Calculated properties

La3 O12 Sr1 Ta2 V2 in P1, triclinic / r2SCAN meta-GGA / shear modulus: 74 GPa / Young's modulus E: 192 GPa
Cd1 F6 Sn1 in P2_1/c, monoclinic, nonmagnetic calculation / r²SCAN+rVV10 / mean atomic volume: 14.8 A^3/atom; vs expt.: Cd1 F6 Sn1 (R-3): volume = 15.06 Å³/atom (diffraction)
La1 O14 Ta5 in Pmma, orthorhombic, oxygen vacancy defect / the study of a defect (r²SCAN, against HSE06's band edges) / formation energy of V_O at midgap in the O-poor limit: -2.71 eV
(111)-oriented C2 Ca1 Na2 O6 surface in P-4, tetragonal / r2SCAN meta-GGA (remark: perhaps lowered by a distortion) / surface energy: 0.50 J/m2
Ba4 Hf2 O11 Sc2 in I4/mmm, tetragonal / r2SCAN meta-GGA / theoretical density: 6.71 g/cm3 / decomposition energy (negative if stable): 28 meV per atom / cohesion energy: 6.70 eV/atom
Al1 C29 N1 Si29 in P31m, trigonal / r2SCAN meta-GGA / E_f: -0.31 eV/atom
(121)-oriented Cu1 Mg1 Zn1 surface in Imma, orthorhombic / r2SCAN meta-GGA / work function Φ: 4.10 eV
NiV2O6 in Pbcn / HSEsol / mean atomic volume: 12.6 A^3/atom; vs expt.: NiV2O6 (P-1): volume = 10.88 Å³/atom (diffraction)
(10-10)-oriented N4 Nb1 Sc3 surface in P6_3/mmc, hexagonal / r2SCAN meta-GGA / work function Φ: 2.82 eV
Bi2 Ca6 S9 in C2/c, monoclinic, neutral sulfur vacancy defect, under sulfur-rich conditions / r2SCAN meta-GGA / energy of formation: 3.24 eV
Ba8 Bi4 Ga1 O24 Sc3 in Pm-3m, cubic / r2SCAN meta-GGA / E_f: -2.55 eV/atom
Rb2Zn2ThSeS4 in C2/m / r2SCAN meta-GGA / theoretical density: 4.39 g/cm3 / decomposition energy (negative if stable): 54 meV per atom / cohesion energy: 3.96 eV/atom
BeZnGe2As4 in Pc, put: acceptor, on: cation, density: saturated, kelvin: 300, level: hse06-edges / py-sc-fermi, on r²SCAN's energies with HSE06's band edges (remark: or more) / log₁₀(incorporated acceptor concentration/cm⁻³): 20.8
Al6 Be8 Ge2 Mg3 N16 in P-3m1, trigonal / a search for surface states (r²SCAN) / calculated in-gap extent of unoccupied surface states below the bulk CBM: 0.00 eV / calculated extension of filled surface states into the gap from the valence band edge: 0.00 eV / calculated combined extension of occupied and unoccupied surface states into the gap: 0.00 eV
Au1 Ca3 I5 in P-3m1, trigonal / r²SCAN+rVV10 / mean atomic volume: 37.6 A^3/atom
La2 O2 Te1 in I4/mmm, tetragonal, calcium incorporated on the lanthanum sublattice / the study of a defect (r²SCAN, against HSE06's band edges) / E_f(defect) at E_F = (E_V + E_C)/2 for the most favorable chemical potentials: -0.53 eV